Simulation summary

CdK2SiSe4 [I-42m, no. 121] by PBEsol => static dielectric constant 7.9
hafnium tantalum niobium carbide HfTa2Nb3C6 [P4/mmm, no. 123] by HSE06 => formation energy -0.77 eV per atom
magnesium silver gallium selenide MgAgGaSe3 [Cm, no. 8] by PBEsol => bulk modulus 54 GPa
L12 FePt3 [Pm-3m], +3% uniaxial strain along [110], other dimensions held by MACE-MPA-0 (machine-learned potential) (remark: not the ground state) => energy relative to the unstrained cell 14.45 meV/atom, uniaxial stress, positive in tension 9.662 GPa
CrB-type CaSi [Cmcm, no. 63], -2% uniaxial strain along [100] by PBEsol => volume 22.8 Å³ per atom [experimental value: unstrained CaSi (Cmcm): volume = 24.22 Å³/atom (diffraction)]
scandium aluminum nitride Sc6AlN7 [I4/mmm, no. 139] by N12 => formation energy -1.61 eV per atom
ScPt2Ag [I4/mmm] by vdW-DF-cx => volume 16.3 Å³ per atom
beryllium strontium arsenide Be2SrAs2 [P-3m1, no. 164] by PET-MAD-S 1.6 (machine-learned potential) => bulk modulus 65 GPa